Formula & Symmetry & System & Theory & Remark & Result & observed \\
\hline
cubic MnAu & Pm-3m, no. 221 & - & PBE+SOC & not the ground state & DOS near E_F (about ±0.2 eV) 0.612 states/eV per atom; average Fermi velocity 5.284 10⁵ m/s; largest local magnetic moment (spin contribution) 3.756 μB & MnAu (distorted CsCl type, P4/mmm): ordered moment = 3.5 μB (for Mn) \\
wurtzite MgTe & P63mc & - & GW (G0W0 from PBE) & - & calculated electronic band gap 3.71 eV & band gap = 3.49 eV (β, wurtzite, direct) \\
rock-salt AgCl & - & +1.5% [110] uniaxial strain & PBEsol & - & atomic volume 20.2 Å3/atom & unstrained AgCl (Fm-3m): volume = 21.33 Å³/atom (diffraction) \\
wurtzite ZnSe & - & - & PBE & - & atomic volume 23.5 Å3/atom & volume = 22.39 Å³/atom (diffraction) \\